{"compound": "GaAl2B2P5", "space_group": "R3m", "system": "at the lattice parameters of GaAl2B2As5", "method": "HSE06", "strong-absorption onset (α = 10 μm⁻¹) [eV]": 3.137, "reflectivity R(λ = 589 nm) [%]": 27.86, "real part of the complex refractive index at 589 nm": 3.236, "absorption index k at 589 nm": 0.030, "real part of the complex refractive index at 193 nm": 1.975, "absorption index k at 193 nm": 3.106}
{"compound": "CsCdZn3As3 (cesium cadmium zinc arsenide)", "space_group": "Pmm2", "method": "r²SCAN", "strong-absorption onset (α = 10 μm⁻¹) [eV]": 2.022, "reflectivity R(λ = 589 nm) [%]": 38.05, "real part of the complex refractive index at 589 nm": 4.138, "absorption index k at 589 nm": 0.565, "real part of the complex refractive index at 193 nm": 0.963, "absorption index k at 193 nm": 2.094}
{"compound": "HfSn4S4Se6", "space_group": "P3m1", "method": "r2SCAN+D3(BJ)", "strong-absorption onset (α = 10 μm⁻¹) [eV]": 2.162, "reflectivity R(λ = 589 nm) [%]": 32.07, "real part of the complex refractive index at 589 nm": 3.561, "absorption index k at 589 nm": 0.408, "real part of the complex refractive index at 193 nm": 2.222, "absorption index k at 193 nm": 2.579}
{"compound": "Cs2TlCl5", "space_group": "I4mm", "method": "AM05", "strong-absorption onset (α = 10 μm⁻¹) [eV]": 2.962, "reflectivity R(λ = 589 nm) [%]": 9.579, "real part of the complex refractive index at 589 nm": 1.897, "absorption index k at 589 nm": 0.000, "real part of the complex refractive index at 193 nm": 2.070, "absorption index k at 193 nm": 0.187}
{"compound": "Mg2HgZnS4 (magnesium mercury zinc sulfide)", "space_group": "Cm", "system": "biaxially strained by +3% in the (010) plane", "method": "GGA-PBEsol", "strong-absorption onset (α = 10 μm⁻¹) [eV]": 2.538, "reflectivity R(λ = 589 nm) [%]": 21.79, "real part of the complex refractive index at 589 nm": 2.702, "absorption index k at 589 nm": 0.340, "real part of the complex refractive index at 193 nm": 2.215, "absorption index k at 193 nm": 1.506}
{"compound": "Al2SeSCl2", "space_group": "Pm", "system": "+2.4% uniaxial strain parallel to [010]", "method": "r2SCAN+D3(BJ)", "strong-absorption onset (α = 10 μm⁻¹) [eV]": 4.910, "reflectivity R(λ = 589 nm) [%]": 12.13, "real part of the complex refractive index at 589 nm": 2.069, "absorption index k at 589 nm": 0.000, "real part of the complex refractive index at 193 nm": 2.586, "absorption index k at 193 nm": 1.627}
{"compound": "NaAlW2O8", "space_group": "P-3m1", "system": "on the lattice of InAlW2O8", "method": "r²SCAN", "strong-absorption onset (α = 10 μm⁻¹) [eV]": 5.181, "reflectivity R(λ = 589 nm) [%]": 9.053, "real part of the complex refractive index at 589 nm": 1.861, "absorption index k at 589 nm": 0.000, "real part of the complex refractive index at 193 nm": 1.806, "absorption index k at 193 nm": 0.810, "experimental value": "unstrained NaAlW2O8 (orthorhombic): refractive index 1.658 (at 589 nm, least principal value)"}
{"compound": "Sn3P4 (tin phosphide)", "space_group": "P-43m", "method": "r²SCAN", "strong-absorption onset (α = 10 μm⁻¹) [eV]": 1.791, "reflectivity R(λ = 589 nm) [%]": 40.98, "real part of the complex refractive index at 589 nm": 4.340, "absorption index k at 589 nm": 0.949, "real part of the complex refractive index at 193 nm": 1.255, "absorption index k at 193 nm": 2.573}
{"compound": "HfZrSi2C4", "space_group": "P3m1", "system": "biaxially strained by +1.5% in the (0001) plane", "method": "r²SCAN", "strong-absorption onset (α = 10 μm⁻¹) [eV]": 1.339, "reflectivity R(λ = 589 nm) [%]": 27.15, "real part of the complex refractive index at 589 nm": 2.836, "absorption index k at 589 nm": 0.926, "real part of the complex refractive index at 193 nm": 2.545, "absorption index k at 193 nm": 2.295}
{"compound": "B3N2P", "space_group": "Fmm2", "method": "rev-vdW-DF2", "strong-absorption onset (α = 10 μm⁻¹) [eV]": 2.239, "reflectivity R(λ = 589 nm) [%]": 32.56, "real part of the complex refractive index at 589 nm": 3.655, "absorption index k at 589 nm": 0.091, "real part of the complex refractive index at 193 nm": 1.723, "absorption index k at 193 nm": 0.746}
{"compound": "AgAlO2", "space_group": "Pna21", "method": "r²SCAN", "strong-absorption onset (α = 10 μm⁻¹) [eV]": 4.141, "reflectivity R(λ = 589 nm) [%]": 11.39, "real part of the complex refractive index at 589 nm": 2.012, "absorption index k at 589 nm": 0.103, "real part of the complex refractive index at 193 nm": 2.086, "absorption index k at 193 nm": 0.541}
{"compound": "Rb3CoH6", "space_group": "Fm-3m", "method": "r²SCAN", "strong-absorption onset (α = 10 μm⁻¹) [eV]": 4.397, "reflectivity R(λ = 589 nm) [%]": 10.15, "real part of the complex refractive index at 589 nm": 1.935, "absorption index k at 589 nm": 0.000, "real part of the complex refractive index at 193 nm": 1.372, "absorption index k at 193 nm": 0.794}
{"compound": "MgHf2O5 (magnesium hafnium oxide)", "space_group": "Cmcm", "method": "TM", "strong-absorption onset (α = 10 μm⁻¹) [eV]": 5.559, "reflectivity R(λ = 589 nm) [%]": 11.31, "real part of the complex refractive index at 589 nm": 2.013, "absorption index k at 589 nm": 0.000, "real part of the complex refractive index at 193 nm": 2.721, "absorption index k at 193 nm": 0.931}
{"compound": "filled beta-cristobalite-type CsTaN2", "space_group": "Fd-3m", "method": "r2SCAN0", "strong-absorption onset (α = 10 μm⁻¹) [eV]": 4.176, "reflectivity R(λ = 589 nm) [%]": 15.26, "real part of the complex refractive index at 589 nm": 2.282, "absorption index k at 589 nm": 0.000, "real part of the complex refractive index at 193 nm": 1.619, "absorption index k at 193 nm": 0.905}
{"compound": "Mg3ZnS3Te", "space_group": "Pm", "method": "TASK", "strong-absorption onset (α = 10 μm⁻¹) [eV]": 4.878, "reflectivity R(λ = 589 nm) [%]": 11.70, "real part of the complex refractive index at 589 nm": 2.040, "absorption index k at 589 nm": 0.000, "real part of the complex refractive index at 193 nm": 2.615, "absorption index k at 193 nm": 0.874}
{"compound": "diaboleite (H4Pb2CuO4Cl2)", "method": "LC-ωPBE", "strong-absorption onset (α = 10 μm⁻¹) [eV]": 10.87, "reflectivity R(λ = 589 nm) [%]": 5.316, "real part of the complex refractive index at 589 nm": 1.599, "absorption index k at 589 nm": 0.000, "real part of the complex refractive index at 193 nm": 1.684, "absorption index k at 193 nm": 0.000, "experimental value": "refractive index 1.98 (diaboleite, single crystal)"}
{"compound": "RbBrI6", "space_group": "R-3m", "method": "DD-RSH-CAM", "strong-absorption onset (α = 10 μm⁻¹) [eV]": 2.770, "reflectivity R(λ = 589 nm) [%]": 20.98, "real part of the complex refractive index at 193 nm": 1.675, "absorption index k at 193 nm": 0.098}
{"compound": "NaGaTe2 (sodium gallium telluride)", "space_group": "P-4m2", "system": "biaxially strained by -1% in the (001) plane", "method": "GGA-PBEsol", "strong-absorption onset (α = 10 μm⁻¹) [eV]": 2.321, "reflectivity R(λ = 589 nm) [%]": 27.60, "real part of the complex refractive index at 589 nm": 3.200, "absorption index k at 589 nm": 0.197, "real part of the complex refractive index at 193 nm": 1.445, "absorption index k at 193 nm": 2.157}
{"compound": "kesterite Cu2ZnGeS4", "space_group": "I-4", "system": "-1% uniaxial strain along [110]", "method": "GGA-PBEsol", "strong-absorption onset (α = 10 μm⁻¹) [eV]": 1.487, "reflectivity R(λ = 589 nm) [%]": 26.94, "real part of the complex refractive index at 589 nm": 2.812, "absorption index k at 589 nm": 0.929, "real part of the complex refractive index at 193 nm": 2.472, "absorption index k at 193 nm": 2.151, "experimental value": "unstrained Cu2ZnGeS4 (I-4): refractive index 2.65 (at 886 nm, variable-angle spectroscopic ellipsometry)"}
{"compound": "SeOCl2", "space_group": "P2_1/m", "method": "rev-vdW-DF2", "strong-absorption onset (α = 10 μm⁻¹) [eV]": 3.048, "reflectivity R(λ = 589 nm) [%]": 18.07, "real part of the complex refractive index at 589 nm": 2.478, "absorption index k at 589 nm": 0.000, "real part of the complex refractive index at 193 nm": 1.711, "absorption index k at 193 nm": 0.313}
{"compound": "Pb2ZnGe2O7", "space_group": "P-42_1m", "system": "under an applied pressure of 3 GPa", "method": "r²SCAN", "strong-absorption onset (α = 10 μm⁻¹) [eV]": 4.188, "reflectivity R(λ = 589 nm) [%]": 12.77, "real part of the complex refractive index at 589 nm": 2.112, "absorption index k at 589 nm": 0.000, "real part of the complex refractive index at 193 nm": 1.935, "absorption index k at 193 nm": 1.211}
{"compound": "CsICl6", "space_group": "R-3", "method": "mBJ", "strong-absorption onset (α = 10 μm⁻¹) [eV]": 2.956, "reflectivity R(λ = 589 nm) [%]": 14.34, "real part of the complex refractive index at 589 nm": 2.219, "absorption index k at 589 nm": 0.000, "real part of the complex refractive index at 193 nm": 0.315, "absorption index k at 193 nm": 0.000}
{"compound": "YBiC3N6", "space_group": "Cm", "method": "TASK", "strong-absorption onset (α = 10 μm⁻¹) [eV]": 3.368, "reflectivity R(λ = 589 nm) [%]": 16.26, "real part of the complex refractive index at 589 nm": 2.352, "absorption index k at 589 nm": 0.000, "real part of the complex refractive index at 193 nm": 1.863, "absorption index k at 193 nm": 1.209}
{"compound": "NiGa2O4 (nickel gallium oxide)", "space_group": "Imma", "method": "r²SCAN", "strong-absorption onset (α = 10 μm⁻¹) [eV]": 4.315, "reflectivity R(λ = 589 nm) [%]": 12.59, "real part of the complex refractive index at 589 nm": 2.100, "absorption index k at 589 nm": 0.008, "real part of the complex refractive index at 193 nm": 2.035, "absorption index k at 193 nm": 0.704}
{"compound": "Ba2Sc2O5 (barium scandium oxide)", "space_group": "Pbam", "system": "under an applied pressure of 6 GPa", "method": "HSE06", "strong-absorption onset (α = 10 μm⁻¹) [eV]": 6.029, "reflectivity R(λ = 589 nm) [%]": 10.63, "real part of the complex refractive index at 589 nm": 1.967, "absorption index k at 589 nm": 0.000, "real part of the complex refractive index at 193 nm": 2.564, "absorption index k at 193 nm": 0.264}
{"compound": "body-centered cubic Ag3PO4", "method": "sX-LDA", "strong-absorption onset (α = 10 μm⁻¹) [eV]": 4.953, "reflectivity R(λ = 589 nm) [%]": 10.20, "real part of the complex refractive index at 589 nm": 1.938, "absorption index k at 589 nm": 0.022, "real part of the complex refractive index at 193 nm": 2.331, "absorption index k at 193 nm": 0.479, "experimental value": "refractive index 1.975 (cubic H2_1, at 589 nm)"}
{"compound": "cubic GeTe", "space_group": "Fm-3m", "method": "HSE06", "strong-absorption onset (α = 10 μm⁻¹) [eV]": 0.792, "reflectivity R(λ = 589 nm) [%]": 80.59, "real part of the complex refractive index at 589 nm": 2.870, "absorption index k at 589 nm": 6.645, "real part of the complex refractive index at 193 nm": 1.661, "absorption index k at 193 nm": 1.250, "experimental value": "GeTe (distorted rock-salt, R3m): refractive index 6 (electronic part, low-frequency (long-wavelength) limit)"}
{"compound": "TeSe3O8", "space_group": "Pm", "method": "rev-vdW-DF2", "strong-absorption onset (α = 10 μm⁻¹) [eV]": 3.703, "reflectivity R(λ = 589 nm) [%]": 17.39, "real part of the complex refractive index at 589 nm": 2.431, "absorption index k at 589 nm": 0.000, "real part of the complex refractive index at 193 nm": 1.736, "absorption index k at 193 nm": 1.614}
{"compound": "NaAgC2N2", "space_group": "R-3m", "method": "HSE06", "strong-absorption onset (α = 10 μm⁻¹) [eV]": 3.797, "reflectivity R(λ = 589 nm) [%]": 8.497, "real part of the complex refractive index at 589 nm": 1.823, "absorption index k at 589 nm": 0.000, "real part of the complex refractive index at 193 nm": 1.944, "absorption index k at 193 nm": 0.503}
{"compound": "CuNbO3 (copper niobium oxide)", "space_group": "P2_1/c", "system": "biaxially strained by +2% in the (001) plane, cell otherwise fixed", "method": "HSE06", "strong-absorption onset (α = 10 μm⁻¹) [eV]": 2.325, "reflectivity R(λ = 589 nm) [%]": 28.25, "real part of the complex refractive index at 589 nm": 3.268, "absorption index k at 589 nm": 0.058, "real part of the complex refractive index at 193 nm": 2.521, "absorption index k at 193 nm": 1.279}
{"compound": "Ruddlesden-Popper Ba2ZrO4", "space_group": "I4/mmm", "method": "WC", "strong-absorption onset (α = 10 μm⁻¹) [eV]": 4.184, "reflectivity R(λ = 589 nm) [%]": 14.88, "real part of the complex refractive index at 589 nm": 2.256, "absorption index k at 589 nm": 0.000, "real part of the complex refractive index at 193 nm": 2.127, "absorption index k at 193 nm": 1.097}
{"compound": "α-TeO2", "system": "biaxially strained by +3% in the (001) plane", "method": "GGA-PBEsol", "strong-absorption onset (α = 10 μm⁻¹) [eV]": 3.031, "reflectivity R(λ = 589 nm) [%]": 22.04, "real part of the complex refractive index at 589 nm": 2.770, "absorption index k at 589 nm": 0.000, "experimental value": "unstrained TeO2 (P41212): refractive index 2.35"}